Calculated properties

Formula & Symmetry & Case & measured & Theory & Result \\
\hline
Co3S4 & Fd-3m, No. 227 & - & - & revPBE & spin moment of Co 1.06 μB \\
IrSn2 & Fm-3m, No. 225 & - & volume 21.22 Å³/atom (diffraction) & SCAN & volume 21.0 Å³/atom \\
InSb2Se4Br & C2/m, No. 12 & using the r2SCAN-rVV10 relaxed structure & band gap 1.35 eV (UV-vis diffuse reflectance) & HSE06 with spin-orbit coupling & computed band gap 1.52 eV \\
GaF3 & R-3c, No. 167 & - & a = 5, c = 12.97 Å (VF3 type) & r2SCAN meta-GGA & lattice constant a 4.937 Å; lattice constant c 13.103 Å \\